DFT results

[PBEsol] Zr2GeSiO8 (I-4): formation energy per atom = -2.93 eV/atom
[PET-OMat-S (machine-learned potential)] PdPtGe (Pm): formation energy per atom = -0.47 eV/atom
[MACE-MPA-0 (machine-learned potential)] Sc3InO6 (Pc): formation energy per atom = -3.14 eV/atom
[PET-MAD-S 1.6 (machine-learned potential)] Zr4Se3S5 (P1): formation energy per atom = -1.64 eV/atom
[MACE-MPA-0 (machine-learned potential)] Ti5Nb (Cm): formation energy per atom = 0.03 eV/atom
[vdW-DF-cx] CoCu (P-6m2) (remark: doubtful: it includes the strain energy of another functional's geometry): formation energy per atom = 0.18 eV/atom
[PBE] BeAl2Ni3 (P-3m1): formation energy per atom = -0.55 eV/atom
[PET-OMat-S (machine-learned potential)] RuRhAl2 (P4/mmm): formation energy per atom = -0.89 eV/atom
[LDA] SnGe2SeTe2 (P3m1): formation energy per atom = -0.15 eV/atom
[PBE+D3(BJ)] Pt3S2Se4 (C2/m): formation energy per atom = -0.40 eV/atom
[r2SCAN+D3(BJ)] HfZrTa2Se8 (P2/m): formation energy per atom = -1.21 eV/atom
[MACE-MPA-0 (machine-learned potential)] Cu2InScO4 (P-3m1): formation energy per atom = -1.89 eV/atom
[rev-vdW-DF2] CoBi2Se4 (R-3m): formation energy per atom = -0.22 eV/atom
[LDA] ordered Sn0.5Si0.5O2 (Pmmm) (remark: doubtful: it includes the strain energy of another functional's geometry): formation energy per atom = -2.33 eV/atom
[PBEsol] delta′-Ti2N (I41/amd): formation energy per atom = -1.49 eV/atom; vs expt.: Ti2N (P42/mnm): formation enthalpy = -397.4 kJ/mol (handbook value quoted as experimental)
[PBE] AgPtNi2Cd3Sn3 (Pm): formation energy per atom = -0.13 eV/atom
[AM05] Be3La2AsP3 (P-6m2) (remark: doubtful: it includes the strain energy of another functional's geometry): formation energy per atom = -0.59 eV/atom
[PBEsol] In5Ga2N7 (R3m): formation energy per atom = -0.14 eV/atom
[PBEsol] Sc4C3N (Pm-3m): formation energy per atom = -0.64 eV/atom
[PBE] CaHgF4 (Cmmm) (remark: doubtful: it includes the strain energy of another functional's geometry): formation energy per atom = -2.64 eV/atom
[PBE] zinc-blende cadmium monosulfide: formation energy per atom = -0.66 eV/atom; vs expt.: formation enthalpy = -147.6 kJ/mol (powder, 298 K, oxide melt drop solution calorimetry)
[r2SCAN+D3(BJ)] Hf2ZrSTe4Se (Cm): formation energy per atom = -1.23 eV/atom
[PBE] tungsten(IV) sulfide (WS2) (P63/mmc), two-dimensional structure, 1 layer thick (remark: doubtful: it includes the strain energy of another functional's geometry): formation energy per atom = -0.84 eV/atom
[PET-MAD-S 1.6 (machine-learned potential)] ordered HgSe0.25S0.75 (P-43m): formation energy per atom = -0.23 eV/atom
[r2SCAN] Sn2Si4C5Ge (Cm): formation energy per atom = 0.36 eV/atom
[rev-vdW-DF2] WMoSeTe3 (Pm): formation energy per atom = -0.26 eV/atom
[LDA] Cs2PdPt2Se4 (Fmmm): formation energy per atom = -0.72 eV/atom
[rev-vdW-DF2] aluminium monoselenide (AlSe) (C2/m), two-dimensional structure, 1 layer thick: formation energy per atom = -0.61 eV/atom
[PBE+D3(BJ)] NbSnSe3S (Pm): formation energy per atom = -0.59 eV/atom
[optB86b-vdW] L12 TiZn3 (Pm-3m) (remark: doubtful: it includes the strain energy of another functional's geometry): formation energy per atom = -0.20 eV/atom
[PBEsol] NbMoN2 (Imm2): formation energy per atom = -0.95 eV/atom
[r2SCAN+rVV10] Ti2Sn2MoSe10 (C2), two-dimensional structure, 1 layer thick: formation energy per atom = -0.66 eV/atom